Simulation summary

compound, space group, case, functional, remark, result, measured
ordered Hf0.5Ti0.5N, P4/mmm, pressurized to 2 GPa, GGA-PBEsol, -, a-axis lattice constant 3.088 Å; unit-cell edge length c 4.353 Å; mass density 10.18 g cm⁻³; mean nearest-neighbor separation 2.176 Å; distance from hafnium to the closest atom in its first coordination shell 2.176 Å; largest Hf–ligand distance in the first coordination shell 2.183 Å, -
ZrTiS2Se2, -, "two-dimensional (2D) nanosheet, +0.5% in-plane uniaxial strain perpendicular to the shortest lattice vector", GGA-PBEsol, -, a-axis lattice constant 3.543 Å; lattice parameter b 6.197 Å; mean nearest-neighbor separation 2.486 Å; vertical height h between the lowest and highest atoms 3.156 Å; distance from selenium to the closest atom in its first coordination shell 2.557 Å; largest Se–ligand distance in the first coordination shell 2.662 Å, -
In5Al2N7, C2, (001)-plane biaxial strain: +1.6%, GGA-PBEsol, -, a-axis lattice constant 10.94 Å; lattice parameter b 4.878 Å; unit-cell edge length c 7.435 Å; mass density 6.126 g cm⁻³; mean nearest-neighbor separation 2.017 Å; distance from indium to the closest atom in its first coordination shell 2.149 Å, -
C15 Laves phase BaPd2, -, -, r²SCAN, -, a-axis lattice constant 8.018 Å; mass density 9.024 g cm⁻³; mean nearest-neighbor separation 2.998 Å; distance from barium to the closest atom in its first coordination shell 3.324 Å; largest Ba–ligand distance in the first coordination shell 3.472 Å, a = 7.953 Å (C15 Cu2Mg type)
Hf2ZrCN2, I4mm, -, GGA-PBEsol, -, a-axis lattice constant 3.212 Å; unit-cell edge length c 13.71 Å; mass density 11.46 g cm⁻³; mean nearest-neighbor separation 2.258 Å, -
ordered AlAs0.5Sb0.5, R3m, (0001)-plane biaxial strain: +0.5%, GGA-PBEsol, -, a-axis lattice constant 4.209 Å; unit-cell edge length c 20.52 Å; mass density 3.966 g cm⁻³; mean nearest-neighbor separation 2.523 Å; distance from aluminum to the closest atom in its first coordination shell 2.466 Å; largest Al–ligand distance in the first coordination shell 2.663 Å, -
Mn2PtNi, Pmmm, +0.5% biaxial strain in the (001) plane, DFT-LDA, doubtful, a-axis lattice constant 2.561 Å; lattice parameter b 3.615 Å; unit-cell edge length c 4.960 Å; mass density 13.15 g cm⁻³; mean nearest-neighbor separation 2.270 Å; distance from platinum to the closest atom in its first coordination shell 2.480 Å, -
Na2CdVF7, Imma, -, PBE+U, -, a-axis lattice constant 7.704 Å; lattice parameter b 10.93 Å; unit-cell edge length c 7.828 Å, -
PtNi3, C2/m, +1% uniaxial strain along [001], GGA-PBE, -, a-axis lattice constant 8.955 Å; lattice parameter b 5.148 Å; unit-cell edge length c 4.512 Å; mass density 12.56 g cm⁻³; mean nearest-neighbor separation 2.535 Å; distance from nickel to the closest atom in its first coordination shell 2.526 Å, -
ordered Hf0.5Zr0.5O2, P-4m2, (001)-plane biaxial strain: +1.6%, DFT-LDA, -, a-axis lattice constant 3.604 Å; unit-cell edge length c 5.074 Å; mass density 8.409 g cm⁻³; mean nearest-neighbor separation 2.075 Å; distance from hafnium to the closest atom in its first coordination shell 2.072 Å; largest Hf–ligand distance in the first coordination shell 2.345 Å, -
Pr2CN2O2, P-3m1, +1.5% uniaxial strain along [11-20], GGA-PBEsol, -, a-axis lattice constant 3.854 Å; unit-cell edge length c 8.186 Å; mass density 5.525 g cm⁻³; mean nearest-neighbor separation 1.848 Å; distance from praseodymium to the closest atom in its first coordination shell 2.307 Å; largest Pr–ligand distance in the first coordination shell 2.326 Å, "unstrained Pr2CN2O2 (P-3m1): a = 3.914, c = 8.332 Å (powder X-ray diffraction)"
ordered Zn0.75Hg0.25Te, P-43m, ordered P-43m structure, GGA-PBEsol, -, a-axis lattice constant 6.179 Å; mass density 6.385 g cm⁻³; mean nearest-neighbor separation 2.659 Å, -
Ba2SrTi3O9, Cmm2, -3.6% biaxial strain in the (010) plane, GGA-PBEsol, -, a-axis lattice constant 5.377 Å; lattice parameter b 17.09 Å; unit-cell edge length c 3.854 Å; mass density 6.096 g cm⁻³; mean nearest-neighbor separation 2.092 Å; distance from oxygen to the closest atom in its first coordination shell 1.927 Å, -
HfSnS2Se2, -, two-dimensional (2D) nanosheet, DFT-LDA, -, a-axis lattice constant 3.618 Å; lattice parameter b 6.420 Å; mean nearest-neighbor separation 2.573 Å; vertical height h between the lowest and highest atoms 3.248 Å, -
Ge7C, P-43m, -, GGA-PBEsol, -, a-axis lattice constant 5.401 Å; mass density 5.485 g cm⁻³; mean nearest-neighbor separation 2.224 Å, -
ordered In0.75Ga0.25Se, P3m1, -, PBE+D3(BJ), -, a-axis lattice constant 3.966 Å; unit-cell edge length c 16.48 Å; mass density 5.402 g cm⁻³; mean nearest-neighbor separation 2.615 Å; distance from gallium to the closest atom in its first coordination shell 2.538 Å; largest Ga–ligand distance in the first coordination shell 2.626 Å, -
Sc3InAl2N6, Cm, (001)-plane biaxial strain: +1.5%, GGA-PBEsol, -, a-axis lattice constant 16.19 Å; lattice parameter b 3.147 Å; unit-cell edge length c 5.368 Å; mass density 5.009 g cm⁻³; mean nearest-neighbor separation 2.156 Å; distance from indium to the closest atom in its first coordination shell 2.228 Å, -
GdMn2Co9Ni, Imm2, -, PBE+U, -, a-axis lattice constant 4.711 Å; lattice parameter b 8.323 Å; unit-cell edge length c 8.352 Å, -
ordered Mg0.4Zn0.6O, Imm2, (001)-plane biaxial strain: +1%, r²SCAN, -, a-axis lattice constant 3.261 Å; lattice parameter b 16.25 Å; unit-cell edge length c 4.487 Å; mass density 4.537 g cm⁻³; mean nearest-neighbor separation 1.970 Å; distance from magnesium to the closest atom in its first coordination shell 1.965 Å, -
RbScCoF6, Imma, -, PBE+U, -, a-axis lattice constant 7.436 Å; lattice parameter b 7.707 Å; unit-cell edge length c 10.86 Å, -
Fe2CoPtB4, Pm, -, GGA-PBEsol, -, a-axis lattice constant 3.995 Å; lattice parameter b 3.103 Å; unit-cell edge length c 5.400 Å; mass density 10.15 g cm⁻³; mean nearest-neighbor separation 1.967 Å; angle between the a and c axes of the conventional cell 92.24 degrees, -
Pd3ZnO4, Pm-3n, -, GGA-PBE, -, a-axis lattice constant 5.747 Å; mass density 7.848 g cm⁻³; mean nearest-neighbor separation 2.089 Å, -
Hf3SiO8, P2/m, pressurized to 3 GPa, GGA-PBE, -, a-axis lattice constant 4.659 Å; lattice parameter b 3.122 Å; unit-cell edge length c 9.388 Å; mass density 8.412 g cm⁻³; mean nearest-neighbor separation 1.954 Å; mean distance between the silicon site and the 6 closest atoms 1.881 Å, -
VFe3P4O16, Pm, -, PBE+U, -, a-axis lattice constant 4.890 Å; lattice parameter b 5.902 Å; unit-cell edge length c 10.00 Å; angle between the a and c axes of the conventional cell 90.10 degrees, -